Mn3Ni20P6 (Fm-3m): theory against experiment

### Lattice constant a
| source | value | notes |
|---|---|---|
| GGA-PBE | 11.03 Å | calculated |
| lab | 11.082 Å | 295 K, Guinier-Hägg powder XRD |
| lab | 11.085 Å | C6Cr23 type |